C2H24Co2N22O8 (P-1): calculated and measured properties

Volume: calculated: r2SCAN+rVV10 8.39 Å³/atom | lab: 8.67 Å³/atom (133 K, diffraction)